Calculations on rock-salt GeC with DFT (r2SCAN) yield a formation energy of 1.2 eV per atom.
Experimentally, MnS (wurtzite, P63mc) at ambient pressure has an ordered moment of 5 μB (for Mn). With DFT (r2SCAN), we obtain for γ-MnS (P6<sub>3</sub>mc) (P = 1.5 GPa) (remark: not the ground state) a largest spin moment on one atom of 4.277 μB.
Calculations on GaSiSbN4 (R3) with PET-MAD-S 1.6 (machine-learned potential) (remark: without LO-TO splitting) yield a highest zone-center phonon of 1193 cm⁻¹.
With DFT (r2SCAN), we obtain for tetragonal CoRhNi<sub>4</sub>Zn<sub>2</sub>C<sub>2</sub> (I4/mmm) a density of states within about 0.2 eV of the Fermi level of 0.673 states/eV per atom, a shear modulus (Hill average) of 84.23 GPa, a Young's modulus (Hill average) of 224.4 GPa, an elastic constant C11 of 312.5 GPa, an elastic constant C12 of 200.8 GPa and an elastic constant C13 of 133.3 GPa.
Calculations on tetragonal CdPbAs<sub>2</sub> (I-42d) (constrained to the CdGeAs<sub>2</sub> lattice) with DFT (r2SCAN) yield a mean distance to the nearest neighbour of 2.525 Å and a mean distance from the Pb site to its 4 nearest neighbours of 2.580 Å.
With r2SCAN+rVV10, we obtain for monoclinic MoSbBi (C2/m) a lattice constant a of 4.578 Å, a lattice constant b of 4.578 Å, a lattice constant c of 14.65 Å, a density of 9.343 g/cm³, a mean distance to the nearest neighbour of 2.874 Å and a β of the conventional cell of 98.96 °.
With rVV10, we obtain for monoclinic MnNb<sub>2</sub>Se<sub>6</sub> (C2/m) (remark: not the ground state) a lattice constant a of 12.82 Å, a lattice constant b of 3.437 Å, a lattice constant c of 10.55 Å, a density of 5.784 g/cm³, a mean distance to the nearest neighbour of 2.537 Å and a β of the conventional cell of 118.1 °.
With DFT (r2SCAN), we obtain for Li2HPSe4 (P1) a volume of 22 Å³ per atom.
With DFT (PBEsol), we obtain for trigonal Mg<sub>2</sub>Y<sub>3</sub>Al (P-3m1) a volume of 25 Å³ per atom.
With BEEF-vdW, we obtain for hexagonal Sc<sub>3</sub>Hf<sub>3</sub>MnTeSe (P-6) (AFM stacking of FM (10-10) layers) a magnetic moment of 0.0 μB per atom.
Experiment gives unstrained TeO2 (Pbca) an optical gap of 3.7 eV (optical absorption). With rev-vdW-DF2, we obtain for tellurite (TeO<sub>2</sub>) ([001] axis strained uniaxially by -1.6%) a computed smallest direct gap of 2.036 eV.
Calculations on Pb2Ti4O9F2 (C2/m) (+1% biaxial strain in the (010) plane) with PET-OMat-S (machine-learned potential) yield an energy relative to the unstrained cell of 1.208 meV/atom and a mean in-plane stress, positive in tension of 1.476 GPa.